First-principles data

TiCrCuTe₄ [Ima2] by DFT (PBE) => magnetic moment 0.42 μ_B/atom
T2-V₅B₂Si, -1.2% axial strain in the [100] direction by r2SCAN meta-GGA => electronic density of states near the Fermi level (within about 0.4 eV) 0.425 states/eV per atom, total energy per atom referenced to zero strain 2.391 meV per atom, tension-positive uniaxial stress -5.764 GPa
sodium iron trifluoride [Cmcm], spin polarization neglected by PW91 (remark: doubtful: it includes the strain energy of another functional's geometry) => ΔE relative to the FM-initialized calculation 1741 meV per Fe atom
Pb₃Sn₃Si₂ [Pmm2], 0.5 GPa by r2SCAN meta-GGA => computed bandgap energy 0.00 eV
RhCuAs [P-62m] by DFT (PBEsol) => formation energy from the elements -0.19 eV/atom
Sn₂Ag₂Ni₃Au [Pmm2] by DFT (PBEsol) (remark: doubtful: it relaxed to a cell whose proportions differ from the given one's by over 8%) => mean atomic volume 15.1 Å³/atom
Al₂Ga₄P₅As [Pmm2], 3 GPa by DFT (PBEsol) => longest Ga–neighbour distance in the first coordination sphere 2.397 angstrom, dilatation ΔV/V -3.301 %
SrGeTeSe6 [P312] by r2SCAN meta-GGA => formation energy from the elements -0.37 eV/atom
CoPt4Ni3Si8 [Pm] by TPSS => electronic density of states near the Fermi level (within about 0.4 eV) 0.270 states/eV per atom
SnZnCu₂O₄ [P4mm], 4.5 GPa by PBE+D3(BJ)+U => electronic density of states near the Fermi level (within about 0.2 eV) 0.267 states/eV per atom
AlNiIrPt [R3m] by DFT (PBE) => mean atomic volume 14.0 Å³/atom
2H delafossite AlAuO₂ by DFT (PBE) => density ρ 9.264 g/cm3, mean nearest-neighbour (NN) spacing 1.989 angstrom, lattice parameter along the a axis 2.932 angstrom, length of lattice vector c 12.32 angstrom, average distance from the Al site to its 6 nearest neighbors 1.941 angstrom
Nb₄TiZrN₆ [C2], -0.8% biaxial strain parallel to (001) by PET-OMAD-S (machine-learned potential) => mean atomic volume 10.5 Å³/atom
Sn₄Cu₃Au [C2/m] by r2SCAN meta-GGA => electronic density of states near the Fermi level (within about 0.2 eV) 0.317 states/eV per atom
NbWCSi [R3m], +1.2% biaxial strain parallel to (0001) by DFT (PBE) => mean atomic volume 13.8 Å³/atom
ordered PtGe₀.₃₇₅Si₀.₆₂₅ [Cm] by DFT (PBEsol) => density ρ 12.94 g/cm3, mean nearest-neighbour (NN) spacing 2.433 angstrom, lattice parameter along the a axis 11.99 angstrom, unit-cell edge length b 7.281 angstrom, length of lattice vector c 5.641 angstrom, cell angle beta (conventional cell) 90.05 °
TiSi₅C₆ [P3m1], -0.5% axial strain in the [11-20] direction by DFT (PBEsol) => mean atomic volume 10.8 Å³/atom
AlIn₂PSb₂ [P3m1] by DFT (PBE) => computed bandgap energy 0.00 eV
CaZrCd4Sb4 [P2/m], -1.5% biaxial strain in the (001) plane by DFT (PBEsol) => electronic density of states near the Fermi level (within about 0.2 eV) 0.390 states/eV per atom, total energy per atom referenced to zero strain 3.064 meV per atom, half-trace of the in-plane stress tensor (compression negative) -1.105 GPa
YAuH₄ [Cmmm], 4.5 GPa by DFT (PBE) => computed bandgap energy 0.00 eV
Mo₃HfN₄ [P2/m] by SevenNet-0 (machine-learned potential) => wavenumber of the lowest-lying optical phonon at the Brillouin zone centre (negative if imaginary) -105.5 cm^-1
SrPbZrNbO6 [P4mm], at 5 GPa by r2SCAN meta-GGA => electronic density of states near the Fermi level (within about 0.2 eV) 0.351 states/eV per atom
PtCo₃Si₄ [R3] by DFT (PBEsol) => mean atomic volume 11.5 Å³/atom
ordered Mg₀.₅Zn₀.₅O [Cm], uniaxial strain ∥ [001]: +4.5%, transverse dimensions constant by SevenNet-0 (machine-learned potential) => total energy per atom referenced to zero strain 13.46 meV per atom, tension-positive uniaxial stress 7.637 GPa
MnCr₂P₃ [Pm] by DFT (PBE) => mean atomic volume 12.2 Å³/atom
rock-salt scandium mononitride [Fm-3m], +3.38% shear deformation between [110] and [001] by PW91 => electronic density of states near the Fermi level (within about 0.2 eV) 0.023 states/eV per atom, total energy per atom referenced to zero strain 6.908 meV per atom, shear stress 5.660 GPa
gallium(II) sulfide, 2D slab by DFT (PBE) (remark: doubtful) => CBM depth below vacuum 3.82 eV
akimotoite (MgSiO3) [R-3], +2% uniaxial strain along [0001] by DFT (PBEsol) => lattice parameter along the a axis 4.735 angstrom, length of lattice vector c 13.86 angstrom, density ρ 3.717 g/cm3, mean nearest-neighbour (NN) spacing 1.822 angstrom, distance from silicon to the closest atom in its first coordination shell 1.776 angstrom, longest Si–neighbour distance in the first coordination sphere 1.831 angstrom; vs experiment: unstrained MgSiO3 (ilmenite, R-3): a = 4.722, c = 13.56 Å (hexagonal setting, powder X-ray diffraction), density = 3.8 g/cm³ (298 K)
In₄PAs₂Sb [Pmm2] by r²SCAN+rVV10 (remark: doubtful: it includes the strain energy of another functional's geometry) => formation energy from the elements -0.29 eV/atom
Pb₂CdMgO₄ [I4mm], +1.6% biaxial strain parallel to (001) by r²SCAN+rVV10 => electron band mass 0.37 m₀
bcc iron [Im-3m], -2.4% axial strain in the [001] direction by DFT (PBEsol) => density ρ 8.638 g/cm3, mean nearest-neighbour (NN) spacing 2.408 angstrom, distance from iron to the closest atom in its first coordination shell 2.408 angstrom, longest Fe–neighbour distance in the first coordination sphere 2.408 angstrom, ⟨ε⊥⟩ 0.815 %; vs experiment: unstrained Fe (alpha, Im-3m): density = 7.874 g/cm³
Ba2GaPO6 [Pmm2], on the lattice of Ba2GaVO6 by WC => computed bandgap energy 0.00 eV